Simulation summary

* Ba24 C1 O40 Sn7 (space group I-4m2, no. 119): HSE06 hybrid DFT average volume per atom 18.2 Å³/atom
* Rb2Nb3Cl9 (space group C2/m): r2SCAN meta-GGA average volume per atom 27.8 Å³/atom
* NdGaSb2 (space group I-42d): r2SCAN meta-GGA average volume per atom 26.8 Å³/atom
* AgInTe2 (space group I-42d): r2SCAN meta-GGA average volume per atom 34.1 Å³/atom; vs observed: volume 33.02 Å³/atom (diffraction)
* Co2P (cobalt phosphide) (space group P-6, no. 174): r2SCAN meta-GGA average volume per atom 10.6 Å³/atom; vs observed: Co2P (Pnma): volume 10.92 Å³/atom (diffraction)
* HfTaMn intermetallic (space group I4mm, no. 107): r2SCAN meta-GGA average volume per atom 16.5 Å³/atom
* La2NiIr intermetallic (space group Amm2, no. 38): r2SCAN meta-GGA average volume per atom 23.4 Å³/atom
* monoclinic PbSeO4: r²SCAN+rVV10 average volume per atom 14.8 Å³/atom; vs observed: volume 14.95 Å³/atom (diffraction)
* NdZnGe (neodymium zinc germanide) (space group P6_3/mmc, no. 194): r2SCAN meta-GGA average volume per atom 21.8 Å³/atom
* Rb2Te3 (rubidium telluride) (space group Pnma, no. 62): r²SCAN+rVV10 average volume per atom 40.1 Å³/atom; vs observed: volume 40.83 Å³/atom (diffraction)
* Hf8O15 (hafnium oxide) (space group P1, no. 1), no spin: r2SCAN meta-GGA average volume per atom 12.0 Å³/atom
* RbSn3Te4 (rubidium tin telluride) (space group Cmmm, no. 65): r²SCAN+rVV10 average volume per atom 33.7 Å³/atom